1. Ta3ZnN (space group Cmcm): DFT-HSE06 volume 14 Å³ per atom
2. Sr4AgAu2Bi (space group R-3m): DFT-HSE06 volume 32 Å³ per atom
3. CdZn3Se2Te2 (space group R3m): DFT-r2SCAN volume 22 Å³ per atom
4. PdSn3 (space group Cmce): DFT-r2SCAN volume 23 Å³ per atom [measured: volume 22.60 Å³/atom (diffraction)]
5. SrCaO2 (space group P-3m1): DFT-PBEsol volume 15 Å³ per atom
6. BaMnCO3F2 (space group P6_3/m), AFM, alternating (0001) planes: DFT-PBEsol volume 13 Å³ per atom [measured: BaMnCO3F2 (P63/m): volume 12.95 Å³/atom (diffraction)]
7. Ti2BN (space group Cmcm), +3% axial strain in the [010] direction: DFT-r2SCAN volume 10 Å³ per atom
8. scheelite-type zirconium germanate: DFT-PBEsol volume 10 Å³ per atom [measured: volume 10.41 Å³/atom (diffraction)]
9. Sb2S3 (space group R-3c), at 0.5 GPa: DFT-HSE06 volume 28 Å³ per atom [measured: Sb2S3 (Pnma) at ambient pressure: volume 24.16 Å³/atom (diffraction)]
10. Pb6SSe3Te2 (space group P3m1): DFT-r2SCAN volume 31 Å³ per atom
11. SiGeS4 (space group C2): DFT-r2SCAN volume 23 Å³ per atom
12. Pb2Sn6Se7S (space group Cm), (010) plane strained biaxially by -2%: rev-vdW-DF2 volume 26 Å³ per atom
13. Ru2Ga2Ge (space group P-3m1): DFT-PBEsol volume 15 Å³ per atom
14. TiNb6Au (space group Amm2): DFT-PBEsol volume 17 Å³ per atom
15. Co2WSi2 (space group I4/mmm): PET-OMat-S (machine-learned potential) volume 12 Å³ per atom
16. ZrAuSn (space group Pnma): DFT-PBEsol volume 20 Å³ per atom